First-principles data

The (110) surface of Ba1 Bi1 Cl1 Sr1 in P4/mmm (6.6 Å film) was studied in DFT-PBEsol, where its ionization energy equals 3.34 eV. Within PET-OMat-S (machine-learned potential), a Sc_Ti center (site 1 of 3) in C2 Si1 Ti1 in P3m1 (1 in 9) is found to have a ΔE_sub of 1.00 eV. Within DFT (LDA), the (110) surface of RuFeCoSi in F-43m (6.0 Å film) is found to have a ⟨d_NN⟩ of 2.398 Å, a separation of the film's two opposite outermost atomic planes of 4.131 Å and a shortest interatomic distance d_min of 2.337 Å. RbKCu2O4 in Amm2 was studied in MACE-MPA-0+D3(BJ) (machine-learned potential) (remark: doubtful: it relaxed to a cell whose proportions differ from the given one's by over 8%; without LO-TO splitting), where its highest optical phonon frequency at Γ equals 677 1/cm. A neutral V_Bi center in Bi1 Ge1 Sb1 Te4 in R3m (28-atom cell) was studied in rev-vdW-DF2, where its mean outward relaxation of the nearest neighbours around the defect equals -0.040 Å and its largest displacement of a host atom equals 0.271 Å. The (110) surface of Si1 Ti1 in Fm-3m (5.3 Å film) was studied in DFT-PBEsol, where its computed band gap E_g equals 0.00 eV. Experiment gives bulk Si1 Ti1 (Pnma) a band gap of 0 eV (metallic, no gap). An In_Ir center in Ir2 Pd1 in I4/mmm (under -0.8% of biaxial strain in the (001) plane, 1 in 18) was studied in DFT-PBEsol, where its a-axis length equals 2.699 Å, its c-axis length equals 11.75 Å, its mean dopant-site bond length (CN = 12) equals 2.733 Å and its relative change in volume per atom equals 0.877 %. A (111)-oriented film of Hf1 Ir3 (about 9 Å thick, with Zr for the outermost Hf) was studied in DFT (LDA), where its vacuum work function equals 5.09 eV. Within PET-OMat-S (machine-learned potential), In substituting for Ge in Th2SiGeO8 in I-4m2 (1 in 4) is found to have a ΔE_sub of 2.32 eV. The (11-20) surface of Cd3 S3 Se2 Zn2 in R3m (6.1 Å film) was studied in DFT-PBE (remark: doubtful: it includes the strain energy of another functional's geometry), where its surface energy per unit area equals 0.35 J m-2. The (111) surface of L12 PdAu3 in Pm-3m (4.7 Å film) was studied in DFT-PBE (remark: doubtful: it includes the strain energy of another functional's geometry), where its surface energy per unit area equals 0.84 J m-2. Within optB88-vdW, the (110) surface of Ga1 Li1 S2 in I-42d (8.0 Å film) is found to have a computed E_g^dir of 2.784 eV. Measurements on Ga1 Li1 S2 (Pna21) find an optical gap of 4.02 eV (at 80 K, from a Tauc plot of absorption, on a single crystal). Within RPBE, Co1 Ti1 in P4/mmm is found to have a net spin moment of 0.44 μB per atom. Within DFT-PBEsol, Hg1 S2 Zn1 in P3m1 is found to have a bulk modulus B of 66 GPa. Within r2SCAN+rVV10, Co1 Pd1 in R-3m is found to have a computed band gap E_g of 0.00 eV. Measurements on Pd0.5Co0.5 (alloy) find a band gap of 0 eV (metallic, no gap). The (100) surface of Cu2 O3 Sr1 in Cmmm (7.8 Å film) was studied in WC (remark: doubtful: the gap is so narrow that the bands may be crossed or inverted), where its computed band gap E_g equals 0.10 eV. Within PBE+D4, Cu2 La1 in P6/mmm is found to have a mean density of states in a window of roughly ±0.2 eV centred on E_F of 0.585 states/eV per atom and a mean Fermi speed of 5.514 10⁵ m/s. rhombohedral LaAlO3 in R-3c was studied in PBE0, where its computed band gap E_g equals 6.29 eV. Experiment gives it a band gap of 5.6 eV (perovskite). Within DFT (LDA), Bi1 O8 Si2 Ta1 in I-4m2 is found to have a hole eff. mass (directional harmonic avg.) of 0.586 m_e. Within DFT (r2SCAN), a Pb_In center in Al1 In1 in P4/mmm (1 in 16) is found to have a mean dopant-site bond length (CN = 12) of 3.204 Å and a relative change in volume per atom of 1.310 %. Within PBE+D3, Al1 Ga1 In2 O8 Zn2 in R3m is found to have a conduction-band effective mass of 0.22 m_e. The (111) surface of cubic CdF2 (15.8 Å film) was studied in HSE06@PBE, where its ionization energy equals 9.96 eV. In the lab, CdF2 (Fm-3m) shows an ionisation energy of 11.7 eV (photoemission threshold, Ar-sputtered and annealed surface, UPS). Cd5 Pt5 Sr2 in Amm2 was studied in DFT-PBEsol, where its mean density of states in a window of roughly ±0.4 eV centred on E_F equals 0.414 states/eV per atom. β-HfNI was studied in PBE+D3(BJ), where its conduction-band effective mass equals 1.02 m_e. Within DFT-PBEsol, a (110)-oriented film of Pb1 Sn1 Te2 (about 10 Å thick ({100} on the underlying cubic axes), with Cd for the outermost Sn) (remark: doubtful) is found to have a vacuum work function of 4.71 eV. The (11-20) surface of hexagonal MoP (6.5 Å film) was studied in DFT-PBE, where its vacuum work function equals 4.55 eV. S3 Se5 Sn4 in P1 was studied in DFT-PBEsol, where its conduction-band effective mass equals 0.20 m_e. The (10-10) surface of wurtzite ZnSe in P6_3mc (10.5 Å film) was studied in DFT-PBE, where its surface energy per unit area equals 0.28 J m-2. When ZnSe (F-43m) is measured, the surface energy is 0.6 J/m² ((110) face, fracture energy, fracture experiments). The (100) surface of Co1 Mo2 S4 in C2/m (11.3 Å film) was studied in DFT-PBE, where its vacuum work function equals 3.83 eV. Within WC, Nb2Ru3Co3 in P-4m2 is found to have a mean density of states in a window of roughly ±0.4 eV centred on E_F of 1.073 states/eV per atom. Al2 Ga1 In1 O6 in Cm was studied in DFT-PBE, where its mixing energy relative to InGa3O6 and InAl3O6 in the Cm structure equals -2.042 meV atom⁻¹. Within DFT-PBE, the (001) surface of C3 Nb2 Ta1 in I4/mmm (13.5 Å film) is found to have a mean density of states in a window of roughly ±0.2 eV centred on E_F of 0.320 states/eV per atom.